Computed values

compound  symmetry  theory  result  expt.
Rh  P63/mmc, hexagonal  DFT-r2SCAN  volume 14 Å³ per atom  Rh (Fm-3m): volume = 13.75 Å³/atom (diffraction)
KSr2Cr4P4  P4/nmm, tetragonal  r2SCAN+rVV10  exfoliation energy 30.9 meV/Å²; exfoliation energy without the dispersion term 22.9 meV/Å²  -
Sr4BeSb2Te2  Pccm, orthorhombic  r2SCAN+rVV10  bulk modulus 39 GPa  -
NaDyCu6O8  Pm-3, cubic  r2SCAN+U  bulk modulus 164 GPa  -